According to r2SCAN, ScTaO4 (scandium orthotantalate) (space group No. 109) has a calculated density of 6.76 g/cc, an energy above the lowest-energy combination of other phases of 28 meV per atom and an E_coh per atom of 7.34 eV/atom.
At the r2SCAN level, Hf3GeO8 (space group No. 3) shows a low-frequency dielectric constant of 22.
At the r²SCAN, of the electrons alone, at long wavelengths level, BiAgP2S6 (space group No. 4) shows a refractive index n of 2.729 and a birefringence magnitude of 0.177.
At the PBEsol level, PdSmP (space group No. 194) shows a fully quasi-harmonic average linear thermal expansivity at 300 K using the PBEsol functional of 9.9 10⁻⁶/K.
At the r²SCAN's bands with HSE06's correction to the gap (with spin-orbit coupling) level, Lu2O2S (lutetium oxysulphide) (space group No. 164) (temperature: 300, carriers: holes, doping: 19) shows a calculated band gap with SOC of 4.12 eV. Measurements on Lu2O2S (P-3m1) find a band gap of 4.48 eV (powder, diffuse reflectance).
At the r²SCAN+rVV10 level, CsI3O2 (space group No. 166) shows a V_zz(I) of 174.15 10²¹ V/m², a field-gradient asymmetry (V_xx − V_yy)/V_zz at the I nucleus of 0.05 and a highest ¹²⁷I nuclear quadrupole resonance (NQR) frequency of 868.7 MHz.
At the r2SCAN level, LaCsS6 (space group No. 125) shows a net magnetization of 0.0 μB/atom.
According to PBEsol, ZrTc2 (space group Fd-3m) has an ω_log of 13.5 meV, a λ_L (clean limit) of 61 nm, a ξ_clean of 8 nm, a superconducting gap variation over the Fermi surface of 30 % and a λ_ep⟨(ħω)²⟩ of 412 meV².
At the HSE06 with spin-orbit coupling level, 2H-LiNbS2 (space group P63/mmc) shows an E_g,dir − E_g (HSE06+SOC) of 0.78 eV and a HSE06 band gap reduction due to spin-orbit coupling of 0.00 eV.
According to r²SCAN, of the electrons alone, at long wavelengths, Rb2BiCl3F2 (space group P21/m) has a birefringence magnitude of 0.273 and a refractive index n of 1.726.
At the r2SCAN level, SnThSe (space group No. 129) shows a r2SCAN electron-phonon resistivity at 300 K in the lowest-resistivity direction of 7.92 μΩ cm, a ratio of the largest to the smallest principal resistivity calculated with r2SCAN of 17.58, an electrical resistivity due to phonon scattering at 77 K, calculated with Ziman's formula and the r2SCAN functional of 2.02 μΩ cm, a r2SCAN phonon-limited TCR at 300 K of 0.35 % per K, an electron mean free time in the Drude model at 300 K of 23.2 fs and a ħω_p (r²SCAN) of 4.27 eV.
According to r2SCAN, PtSrP (space group No. 187) has a formation energy from the elements of -1.2 eV/atom.